| compound | space group | case | method | remark | result | measured |
|---|---|---|---|---|---|---|
| Sc3Pd4Ag | R-3m | - | HSE06 | - | density of states within about 0.4 eV of the Fermi level 0.470 states/eV per atom | - |
| SrMoNiP2 | I-4m2 | - | PBEsol | - | density of states within about 0.2 eV of the Fermi level 0.451 states/eV per atom; shear modulus (Hill average) 45.48 GPa; Young's modulus (Hill average) 116.2 GPa; elastic constant C11 187.7 GPa; elastic constant C12 76.59 GPa; elastic constant C13 53.92 GPa | - |
| In2Te5(II) | C2/c | - | PET-MAD-S 1.6+D3(BJ) (machine-learned potential) | - | volume 34.4 Å³/atom | volume = 35.19 Å³/atom (diffraction) |
| EuHBr | P4/nmm | (100) facet, 10.1 Å film | PBEsol | - | electron affinity 2.06 eV | - |
| Na3AgTe4O14 | C2/m | - | SevenNet-0 (machine-learned potential) | - | bulk modulus 92 GPa | - |
| CaScTiPt2 | I-4m2 | (100) surface, 8.7 Å film | r2SCAN+SOC | - | surface energy 1.40 J/m2 | - |
| Y2PtCu4Ga3 | P-4m2 | neutral Pt antisite on the Ga site (Pt_Ga) (5-fold site), 30-atom cell | HSE06 | - | density of states within about 0.4 eV of the Fermi level 0.411 states/eV per atom | - |
| Ta2Nb2CrN5 | I4mm | - | PBEsol | not the ground state | density of states within about 0.2 eV of the Fermi level 0.430 states/eV per atom; spin polarisation near the Fermi level 5.65 %; shear modulus (Hill average) 152.2 GPa; Young's modulus (Hill average) 395.2 GPa; elastic constant C11 539.0 GPa; elastic constant C12 314.4 GPa | - |
| Ti2AgCuAl2 | Amm2 | - | r2SCAN+D3(BJ) | - | density of states within about 0.4 eV of the Fermi level 0.510 states/eV per atom; spin polarisation near the Fermi level -1.49 %; largest spin moment on one atom 1.258 μB | - |
| HfS2 | I41/amd | substitutional P impurity at the S site (P_S), 1 in 16 | PBEsol | doubtful | net spin moment of the cell 0.225 μB; largest spin moment on one atom 0.057 μB | - |
| ZrNb3CN3 | P3m1 | (11-20) facet, 6.1 Å film | r2SCAN | - | mean distance to the nearest neighbour 2.085 Å; distance between the film's outermost nuclei 4.625 Å; shortest distance between two atoms 1.978 Å | - |
| Ru2BiO6 | P-31m | (11-20) facet, 5.2 Å film | HSE06 | doubtful: it includes the strain energy of another functional's geometry | surface energy 0.71 J/m2 | - |
| TiCoPtAl | R3m | Pd substituting for Pt, 1 in 8 | HSE12s | - | calculated widest gap near the Fermi level 0.297 eV; calculated gap between filled and empty levels 0.297 eV; net spin moment of the cell 0.000 μB; largest spin moment on one atom 1.955 μB | - |
| HfZr2Cr2N5 | C2/m | (100) surface, 10.4 Å film | PBEsol | - | mean distance to the nearest neighbour 2.054 Å; distance between the film's outermost nuclei 9.556 Å; shortest distance between two atoms 1.899 Å | - |
| Ti3Ge | Cmcm | (100) facet, 9.0 Å film | r2SCAN | - | work function 3.22 eV | - |
| Cd2ZnSeTe2 | Cm | (010) facet, 4.4 Å film | HSE06 | - | calculated smallest direct gap 2.917 eV | - |